Q: What does HISS give for AgMnO₂ (silver manganese oxide) (C2/m, no. 12) (+2% equibiaxial strain in (100)) (remark: not the ground state)?
A: The largest spin moment on one atom is 3.553 μB, the energy relative to the unstrained cell is 7.954 meV/atom and the mean in-plane stress, positive in tension is 5.189 GPa.

As measured, Ba2MnTeO6 (Fm-3m) has an ordered moment of 4.34 μB (for Mn, 2.1 K, neutron powder diffraction).
Q: What does LDA give for Ba₂MnTeO₆ (Fm3̄m, no. 225) (remark: not the ground state)?
A: The largest spin moment on one atom is 4.309 μB.

Task: estimate the PBEsol result for ScAuGe (scandium gold germanide) (F4̄3m, no. 216) (uniaxially strained by -0.8% along [111]).
Answer: calculated smallest direct gap 0.859 eV

Task: estimate the MS2 result for intermetallic NiCuBi₂ (P3̄m1, no. 164).
Answer: density of states within about 0.2 eV of the Fermi level 0.404 states/eV per atom and mean Fermi velocity 7.293 10⁵ m/s

Task: estimate the HSE06 result for ordered CdSe₀.₂₅Te₀.₇₅ (P4/mmm, no. 123) (remark: without LO-TO splitting).
Answer: top optical phonon 137 cm-1

Q: What does PBEsol+SOC give for intermetallic BaRu₂Sn (R3̄m, no. 166)?
A: The calculated band gap is 0.0 eV.

Q: What does optB88-vdW give for ordered WSe₁.₅Te₀.₅ (P3m1, no. 156) ((0001) in-plane biaxial strain of +3%, no out-of-plane cell relaxation)?
A: The lowest optical phonon at the zone centre (negative if imaginary) is 16.33 cm⁻¹.

Q: What does EAM (force field) give for intermetallic AuCu₇ (Fm3̄m, no. 225)?
A: The shear modulus (Hill average) is 26.66 GPa, the Young's modulus (Hill average) is 73.98 GPa, the elastic constant C11 is 122.7 GPa, the elastic constant C12 is 103.5 GPa, the elastic constant C44 is 51.22 GPa and the Poisson's ratio (Hill average) is 0.388.